DFT results

| compound | space group | system | theory | remark | mean atomic volume [Å^3/atom] | experimental value |
|---|---|---|---|---|---|---|
| ordered Ga$_{0.5}$Al$_{1.5}$BN$_{3}$ | P3m1 | at 8 GPa | PET-MAD-S 1.6 (machine-learned potential) | - | 8.8 | - |
| wurtzite CdTe | - | +1% biaxial strain in the (0001) plane | LDA | - | 33.0 | unstrained CdTe (F-43m): volume 34.01 Å³/atom (diffraction) |
| ZnGePAs | I2$_{1}$2$_{1}$2$_{1}$ | +1% uniaxial strain along [010] | SevenNet-l3i5 (machine-learned potential) | - | 22.0 | - |
| SnSi3C2Ge2 | Cm | - | PBEsol | - | 16.6 | - |
| VCr$_{3}$Si$_{4}$ | R3 | - | PBEsol | - | 12.0 | - |
| WMo3S7Se | P3m1 | - | GFN1-xTB (tight binding) | doubtful: it relaxed to a cell whose proportions differ from the given one's by over 8% | 17.8 | - |
| Zr$_{3}$Si$_{3}$N$_{8}$ | C2 | at 4 GPa | PET-OMAD-S+D3(BJ) (machine-learned potential) | - | 11.3 | - |
| Cd$_{3}$Pb | R$\bar{3}$m | - | PBEsol | - | 23.9 | - |
| NiAs | F$\bar{4}$3m | - | PBEsol | - | 17.7 | NiAs (P63/mmc): volume 14.07 Å³/atom (diffraction) |
| MgZn3O4 | P3m1 | +1% biaxial strain in the (0001) plane | PBEsol | - | 12.0 | - |
| zinc-blende InP | F-43m | - | revPBE | - | 27.0 | volume 25.41 Å³/atom (diffraction) |
| Ge4S3Te | R-3m | - | r²SCAN | - | 21.3 | - |
| In4GaAlP6 | Cm | - | PBEsol | - | 23.6 | - |
| La$_{3}$Sc$_{3}$Tl$_{2}$C$_{2}$ | P$\bar{4}$m2 | -1.5% biaxial strain in the (001) plane | PET-OMat-S (machine-learned potential) | - | 23.3 | - |
| ordered Zr$_{0.25}$Ti$_{1.75}$N | Amm2 | -1% uniaxial strain along [001] | PBE | - | 12.8 | - |
| Cu$_{3}$PBi | Pmm2 | - | PBEsol | - | 17.6 | - |
| Sb2Te3 | R-3m | - | PBE+D3(BJ) | - | 31.5 | volume 31.97 Å³/atom (302 K, diffraction) |
| ErYZnCd | F$\bar{4}$3m | - | PET-OMat-S (machine-learned potential) | - | 24.4 | - |
| Ti$_{2}$IrCu | P4/mmm | - | MACE-MPA-0 (machine-learned potential) | - | 14.7 | - |
| ordered Cd$_{0.75}$Zn$_{0.25}$S$_{0.5}$Se$_{0.5}$ | Pm | -0.75% uniaxial strain along [010] | PBE | - | 26.2 | - |
| Li$_{2}$SnN$_{2}$ | P$\bar{3}$m1 | +1% uniaxial strain along [0001] | TPSS | - | 10.3 | - |
| ordered Zr$_{0.25}$Ti$_{0.75}$N | R$\bar{3}$m | +0.8% biaxial strain in the (0001) plane | MACE-MPA-0 (machine-learned potential) | - | 10.3 | - |
| ordered In$_{0.8}$Ga$_{0.2}$As | Imm2 | - | PBEsol | - | 27.0 | - |
| beta-Si$_{3}$N$_{4}$ | - | at 6 GPa | PBEsol | - | 10.2 | Si3N4 (P63/m) at ambient pressure: volume 10.39 Å³/atom (150 K, diffraction) |